{"compound": "B3 BeSe", "system": "at a pressure of 20 GPa", "method": "GFN1-xTB (tight binding)", "volume [Å³/atom]": 14.5}
{"compound": "tetragonal CsSrCl3", "method": "PBEsol+D3", "volume [Å³/atom]": 34.0}
{"compound": "GaB2N2P", "space_group": "I-4m2", "system": "+1.2% equibiaxial strain in (001)", "method": "PBEsol+D3", "volume [Å³/atom]": 9.7}
{"compound": "reidite (ZrSiO4)", "space_group": "I41/a", "experiment": "volume 10.09 Å³/atom (diffraction)", "method": "GGA-PBEsol", "volume [Å³/atom]": 9.8}
{"compound": "Ge2N2O", "space_group": "Cmc21", "system": "-2% uniaxial strain parallel to [010]", "experiment": "unstrained Ge2N2O (Cmc21): volume 13.68 Å³/atom (diffraction)", "method": "GGA-PBEsol", "volume [Å³/atom]": 13.6}
{"compound": "ScSnSbTe4", "space_group": "R3m", "system": "-1% uniaxial strain parallel to [0001]", "method": "r2SCAN+rVV10", "volume [Å³/atom]": 31.2}
{"compound": "MgNiPtZn", "space_group": "F-43m", "method": "rMS-RPBEl", "volume [Å³/atom]": 13.8}
{"compound": "W2IrRh", "space_group": "Pmm2", "method": "GGA-PBEsol", "volume [Å³/atom]": 14.6}
{"compound": "La3RuZn2", "space_group": "P4/mmm", "system": "-0.8% equibiaxial strain in (001)", "method": "HISS", "volume [Å³/atom]": 25.5}
{"compound": "Mo2Ru4AgAl", "space_group": "R-3m", "system": "-2.4% uniaxial strain parallel to [0001]", "method": "PET-OMat-S (machine-learned potential)", "volume [Å³/atom]": 14.5}
{"compound": "Au2SnSb", "space_group": "R-3m", "system": "+1.5% equibiaxial strain in (11-20)", "method": "rMS-RPBEl", "volume [Å³/atom]": 23.1}
{"compound": "ordered Ba0.25Sr0.75S", "space_group": "P4/mmm", "method": "PET-OMAD-S (machine-learned potential)", "volume [Å³/atom]": 28.1}
{"compound": "NbRu2Mn", "space_group": "Fm-3m", "method": "r²SCAN", "volume [Å³/atom]": 14.8}
{"compound": "ordered In0.6Al0.4Sb", "space_group": "R3m", "method": "r²SCAN", "volume [Å³/atom]": 32.8}
{"compound": "BaAg2Sn2", "space_group": "I4/mmm", "system": "+1.5% equibiaxial strain in (100)", "experiment": "unstrained BaAg2Sn2 (I4/mmm): volume 26.26 Å³/atom (diffraction)", "method": "GGA-PBEsol", "volume [Å³/atom]": 26.5}
{"compound": "ordered Mg0.25Hg0.75S", "space_group": "P3m1", "method": "MACE-MPA-0 (machine-learned potential)", "volume [Å³/atom]": 26.1}
{"compound": "CsNaS", "space_group": "R-3m", "experiment": "CsNaS (P4/nmm): volume 30.43 Å³/atom (diffraction)", "method": "vdW-DF", "volume [Å³/atom]": 36.5}
{"compound": "ordered Mg0.4Cd0.6S0.8Se0.2", "space_group": "R3m", "method": "HSE", "volume [Å³/atom]": 25.0}
{"compound": "Ge4C", "space_group": "R3m", "system": "+3% equibiaxial strain in (0001)", "method": "GGA-PBEsol", "volume [Å³/atom]": 19.2}
{"compound": "Li3LaP2", "space_group": "P-3m1", "method": "GGA-PBEsol", "volume [Å³/atom]": 17.3}
{"compound": "L12 FePt3", "space_group": "Pm-3m", "experiment": "volume 14.42 Å³/atom (diffraction)", "method": "SevenNet-0 (machine-learned potential)", "remark": "not the ground state", "volume [Å³/atom]": 14.6}
{"compound": "Ca2BiBr", "space_group": "R-3m", "system": "+1% uniaxial strain along [0001]", "method": "r2SCAN+SOC", "volume [Å³/atom]": 33.1}
{"compound": "Mo2Al", "space_group": "I4/mmm", "method": "DFT-LDA", "volume [Å³/atom]": 14.9}
{"compound": "ordered Mg0.25Cd0.75S0.75Se0.25", "space_group": "P3m1", "system": "-1.2% equibiaxial strain in (0001)", "method": "AM05", "volume [Å³/atom]": 25.0}